{"formula": "Ag2BaGeCl6", "sg": "R3", "xc": "HSE06", "computed Eg^dir [eV]": 4.321}
{"formula": "GaAl2N3", "sg": "P-3m1", "case": "under +1.2% shear between [0001] and [1-100]", "experiment": "GaAl2N3 (alloy, P63mc): band gap 4.87 eV (film, optical transmittance and reflectance)", "xc": "HSE06", "computed Eg^dir [eV]": 5.474}
{"formula": "Cd3Mg3S2Se4", "sg": "P3m1", "xc": "B3LYP", "computed Eg^dir [eV]": 2.462}
{"formula": "zinc-blende boron monophosphide", "experiment": "BP (F-43m): smallest direct gap 4.25 eV (film, photo- and electroreflectance)", "xc": "GW (G₀W₀@HSE06)", "computed Eg^dir [eV]": 4.718}
{"formula": "In2Al3PAs4", "sg": "I-4m2", "case": "P = 6 GPa", "xc": "optB88-vdW", "computed Eg^dir [eV]": 1.263}
{"formula": "Na2InLaIBr5", "sg": "P1", "xc": "HSE06", "computed Eg^dir [eV]": 4.077}
{"formula": "NbOCl2Br", "sg": "C2/m", "case": "P = 2 GPa", "xc": "OFR2", "computed Eg^dir [eV]": 2.238}
{"formula": "Ga2SeS", "sg": "R3m", "case": "uniaxial strain ε = +1% along [1-100]", "xc": "DD-RSH-CAM+SOC", "computed Eg^dir [eV]": 2.305}
{"formula": "Zn2SnGeN4", "sg": "I-4", "case": "uniaxial strain ε = -1% along [001]", "xc": "r2SCAN", "computed Eg^dir [eV]": 1.155}
{"formula": "TeSe3O8", "sg": "Ama2", "case": "uniaxial strain ε = -2% along [010]", "xc": "rVV10", "computed Eg^dir [eV]": 3.101}
{"formula": "Ga2Te3 (digallium tritelluride)", "sg": "I41md", "case": "under biaxial strain of +1.5% in the (001) plane", "xc": "HISS", "computed Eg^dir [eV]": 2.143}
{"formula": "AgNa2BiBr6", "sg": "R3", "case": "same cell size and shape as KNa2BiBr6", "xc": "HSE06", "computed Eg^dir [eV]": 3.741}
{"formula": "CsRbK2Au2Sb2", "sg": "Pm", "case": "-1.5% biaxial strain parallel to (001), zero out-of-plane strain", "xc": "HSE06", "computed Eg^dir [eV]": 1.621}
{"formula": "Sc4Se3SCl4", "sg": "Fmm2", "case": "under biaxial strain of +2% in the (001) plane", "xc": "DD-RSH-CAM", "computed Eg^dir [eV]": 3.471}
{"formula": "SnSi3", "sg": "P3m1", "xc": "r2SCAN", "computed Eg^dir [eV]": 0.372}
{"formula": "BaS2 (barium disulfide)", "sg": "I4/mcm", "xc": "HSE12", "computed Eg^dir [eV]": 3.016}
{"formula": "B5P3AsSb", "sg": "R3m", "xc": "r2SCAN0", "computed Eg^dir [eV]": 3.083}
{"formula": "wurtzite aluminium nitride", "sg": "P63mc", "case": "under +1.5% shear between [0001] and [1-100]", "experiment": "unstrained AlN (wurtzite, P63mc): band gap 6.02 eV (298 K)", "xc": "LDA", "computed Eg^dir [eV]": 4.279}
{"formula": "Ba2SrSO6", "sg": "Fm-3m", "xc": "HSE06", "computed Eg^dir [eV]": 5.551}
{"formula": "M-YTaO4", "sg": "C2/c", "case": "at 4.5 GPa", "experiment": "YTaO4 (C2/c) at ambient pressure: band gap 5.0 eV (transmittance)", "xc": "r2SCAN+SOC", "computed Eg^dir [eV]": 4.801}
{"formula": "PtZr2S3Te3", "sg": "Cm", "xc": "HSE06+D3(BJ)", "computed Eg^dir [eV]": 0.481}
{"formula": "ZnCd5Se2Te4", "sg": "P3m1", "xc": "HSE06", "computed Eg^dir [eV]": 1.137}
{"formula": "Sc3AlN4", "sg": "R-3m", "case": "+2% biaxial strain parallel to (0001), zero out-of-plane strain", "xc": "HSE06", "computed Eg^dir [eV]": 2.735}
{"formula": "2H-SiC", "sg": "P63mc", "experiment": "SiC (cubic, F-43m): smallest direct gap 6.0 eV (300 K)", "xc": "B1WC", "computed Eg^dir [eV]": 5.055}
{"formula": "KH (potassium hydride)", "sg": "Pm-3m", "case": "same cell size and shape as RbH", "xc": "HSE06", "computed Eg^dir [eV]": 4.500}
{"formula": "B2PSb", "sg": "P-4m2", "case": "same cell size and shape as B2PAs", "xc": "B3PW91", "computed Eg^dir [eV]": 1.722}
{"formula": "Pb2ZrTiO6 (lead zirconate titanate 50/50)", "sg": "Cm", "case": "-4.5% biaxial strain parallel to (010), zero out-of-plane strain", "xc": "PBEsol", "computed Eg^dir [eV]": 2.213}
{"formula": "Ba2TlInBr5Cl", "sg": "P1", "xc": "r2SCAN+SOC", "computed Eg^dir [eV]": 3.615}
{"formula": "Pb3HgSe2Te2", "sg": "R-3m", "xc": "r2SCAN+rVV10", "computed Eg^dir [eV]": 0.910}
{"formula": "alpha-trisilicon tetranitride", "case": "under +4.5% shear between [0001] and [11-20]", "experiment": "unstrained Si3N4 (P31c): optical gap 5.6 eV (powder, diffuse reflectance edge)", "xc": "CAM-B3LYP", "computed Eg^dir [eV]": 9.445}
{"formula": "LaHfNbO6", "sg": "P-31c", "case": "under biaxial strain of +1% in the (0001) plane", "xc": "r2SCAN-L", "computed Eg^dir [eV]": 3.874}
{"formula": "ZnHfO3", "sg": "R3c", "xc": "r2SCANh", "computed Eg^dir [eV]": 5.156}